Calculated properties

With r²SCAN+rVV10, we obtain for platinum replacing copper in LiBeIrCu (F4̄3m) (substituted fraction x = 1/8) (remark: doubtful: it includes the strain energy of another functional's geometry) a substitution energy of -0.9 eV.

With MACE-MPA-0 (machine-learned potential), we obtain for K₂TaNbO₆ (P4/mmm) a bulk modulus of 167 GPa.

With DFT-PBE, we obtain for the (11-20) surface of TiTaC2 (R-3m) (7.7 Å film) a density of states within about 0.2 eV of the Fermi level of 0.356 states/eV per atom.

With HSEsol, we obtain for the (010) surface of MgHf2O5 (Cmcm) (10.3 Å film) an electron affinity of 3.3 eV.

Calculations on Ga₃AlS₆ (R3) with DFT-r2SCAN yield a formation energy of -0.8 eV per atom.

Calculations on the (101̄1) facet of CaAl2Si2-type BaCd₂As₂ (10.6-Å-thick slab) with DFT-r2SCAN (remark: doubtful: it includes the strain energy of another functional's geometry) yield a surface energy of 0.4 J/m².

Calculations on YSn3 (Pm-3m) with optB86b-vdW yield a formation energy of -0.5 eV per atom. Experimentally, it has a formation enthalpy of -209.2 kJ/mol (calorimetry).

With DFT-r2SCAN, we obtain for the (100) facet of GeSi₅ (Imm2) (H-terminated 5.8 Å slab) a distance between the film's outermost nuclei other than H of 3.864 Å and a shortest distance between two atoms other than H of 2.342 Å.

With HSE06@PBE, we obtain for Br substituting for Cl in CsMgCl3 (P63/mmc) (1 in 18) a calculated widest gap near the Fermi level of 6.474 eV and a calculated gap between filled and empty levels of 6.474 eV. Experiment gives undoped CsMgCl3 (P63/mmc) a band gap of 8.5 eV.

Calculations on the (100) facet of Zn₃O₂S (Imm2) (5.2-Å-thick slab) with DFT-PBE yield a calculated band gap of 1.9 eV.

With MACE-MPA-0 (machine-learned potential), we obtain for the (101̄0) facet of MgAl (R3̄m) (5.3-Å-thick slab) a surface energy of 0.7 J/m².

Calculations on YGaO₃ (R3c) with DFT-r2SCAN yield a mean electron effective mass of 0.45 electron masses.

With PET-OMat-S (machine-learned potential), we obtain for Y₂Sc₂Si₂O₉F (P1) (near pair) an interaction energy of the pair (negative for attraction) of -0.072 eV.

Calculations on the (101̄0) facet of wurtzite cadmium telluride (P6₃mc) (7.9-Å-thick slab) with DFT (LDA) yield a calculated band gap of 1.3 eV. When CdTe (P63mc) is measured, the band gap is 1.47 eV (film, UV-Vis absorption).

With PET-OMAD-S (machine-learned potential), we obtain for the (112̄0) facet of In₄AlP₄As (R3m) (6.2-Å-thick slab) a surface energy of 0.7 J/m².

Calculations on TaWMo₂S₈ (P3m1) with GFN1-xTB (tight binding) (remark: doubtful: it relaxed to a cell whose proportions differ from the given one's by over 8%) yield a density of states within about 0.4 eV of the Fermi level of 0.236 states/eV per atom.

With DFT (LDA), we obtain for the (101̄0) facet of alpha-manganese(II) telluride (3.7-Å-thick slab) (remark: not the ground state; doubtful: it includes the strain energy of another functional's geometry) a surface energy of 0.8 J/m².

Calculations on MgZn₃O₄ (Cm) with DFT-PBEsol yield a formation energy of -1.8 eV per atom.

With PBE+D3(BJ), we obtain for Bi4Sb4Se6Te5S (Pm) a density of 7.013 g/cm³, a mean distance to the nearest neighbour of 2.930 Å, a lattice constant a of 7.230 Å, a lattice constant b of 4.176 Å, a lattice constant c of 19.50 Å and a β of the conventional cell of 97.20 °.

Calculations on the (010) facet of CoFe (Cmmm) (4.0-Å-thick slab) with EAM (force field) yield a surface energy of 1.8 J/m².

Calculations on the (11-20) surface of TiNbC2 (R-3m) (6.2 Å film) with DFT-PBEsol yield a mean distance to the nearest neighbour of 2.073 Å, a distance between the film's outermost nuclei of 4.592 Å and a shortest distance between two atoms of 2.031 Å.

Calculations on Co2InSb (C2/m) with MACE-MPA-0 (machine-learned potential) yield a lowest optical phonon at the zone centre (negative if imaginary) of 67.58 cm⁻¹.

Calculations on the (010) facet of Ga₂Al₂P₃As (Cm) (7.8-Å-thick slab) with RPBE yield an ionization potential of 5.5 eV.

With DFT-PBE, we obtain for silver replacing silicon in stishovite (silicon dioxide) (substituted fraction x = 1/8) (remark: doubtful) a net spin moment of the cell of 0.000 μB and a largest spin moment on one atom of 0.000 μB.